Calculated properties

formula, space group, case, theory, remark, VBM depth below vacuum [eV], experiment
alpha-quartz SiO2, P3221, "(0001) surface, 7.3 Å film", PBEsol, -, 8.49, SiO2 (amorphous): ionisation energy = 9.4 eV
rock-salt ScN, Fm-3m, "(001) surface, 9.0 Å film", PBE, -, 3.54, -
Pb3CdTe4, R-3m, "(11-20) slab, 9.0 Å thick layer", PBEsol, -, 4.81, -
Mo2SeTe3, Pmn21, "ultrathin sheet, 1-layer", r2SCAN+rVV10, doubtful, 4.96, -
Pb6S5Se, P2/m, "(110) slab, 7.4 Å thick layer", BLYP, -, 4.68, -
Pb2SSe, R-3m, "(11-20) slab, 8.5 Å thick layer", PBEsol, -, 4.66, -
SnPS3, R-3, "ultrathin sheet, 1-layer", rev-vdW-DF2, -, 5.97, -
Hf2ZrS3Se3, -, "neutral Zr on the Hf site (next to 5 S and 1 Se) in a sheet, calculated in a cell of 27 atoms", PBEsol, -, 5.75, -
InGaSTe, -, ultrathin sheet, HSE06, doubtful, 4.89, -
orthorhombic lithium gallium sulfide, -, "(010) slab, 3.9 Å thick layer", optB88-vdW, -, 6.77, -
InAl2Sb3, Imm2, "(100) slab, 8.9 Å thick layer", HSE06@PBE, -, 5.07, -
Ag2HgSiTe4, I-42m, "(100) slab, 9.3 Å thick layer", LDA, -, 5.34, -
Sc2InN3, P-3m1, "(10-10) surface, 5.6 Å film", PBEsol, -, 3.95, -
BaSrO2, P4/mmm, "(110) surface, 8.2 Å film", WC, -, 2.47, -
VF2, P42/mnm, "(001) surface, 8.2 Å film", LDA+U, -, 3.09, -
tungsten disulphide, P63/mmc, "ultrathin sheet, 3 layers thick", HSE06@PBE, -, 5.33, "WS2 (R3m): ionisation energy = 5.74 eV (film, 1 layer)"
4H-tin(IV) sulfide, P63mc, "ultrathin sheet, 3 layers thick", PBEsol+D3, doubtful, 6.90, "SnS2 (P-3m1): ionisation energy = 6.44 eV (single crystal, 300 K, slight surface contamination, possible band bending, XPS)"
rock-salt PbSe, Fm-3m, "(001) surface, 9.2 Å film", PW91, -, 4.41, -
MgCdSSe, P3m1, "(11-20) slab, 4.2 Å thick layer", r2SCAN, -, 6.60, -
MgZnSe2, P3m1, "(11-20) slab, 6.1 Å thick layer", HSE06, -, 6.59, -
In3Se2S, Cm, "ultrathin sheet, 2 layers thick", PBE0@PBE, doubtful, 6.63, -
InGaSeTe, R3m, "sheet, 3 layers", r2SCAN+D3(BJ), doubtful, 5.85, -
chalcopyrite copper gallium selenide, -, "(110) slab, 6.0 Å thick layer", PBE, -, 5.32, -
GeSSe, P3m1, "ultrathin sheet, 3 layers thick", PBEsol0, "doubtful: the step to a band edge, which was taken from another method's bands, may not hold here", 6.85, -
cubic gallium(III) arsenide, -, "(110) slab, 12.1 Å thick layer", HSE06@PBE, -, 5.27, "ionisation energy = 5.4 eV (single crystal, (110) face, cleaved surface, photoelectric yield spectra)"
indium monotelluride, P63/mmc, "ultrathin sheet, 1-layer", r2SCAN+D3(BJ), -, 5.66, -
SnSSe, -, sheet, PBE, doubtful, 6.24, -
In2GaAsSb2, Imm2, "(010) slab, 20.2 Å thick layer", PBE, -, 4.54, -
sodium sulphide, Fm-3m, "(110) slab, 15.8 Å thick layer", PBE+D3(BJ), -, 4.65, -
zinc dichloride, I-42d, "(110) slab, 5.8 Å thick layer", PBEsol, -, 7.31, -
Sn2GeS2Se4, -, "neutral Sn-on-Se antisite (site 3 of 4) in a sheet, 27-atom cell", r2SCAN, -, 4.95, -
HfSnO4, Cmmm, "(100) surface, 10.3 Å film", PBE, -, 7.25, -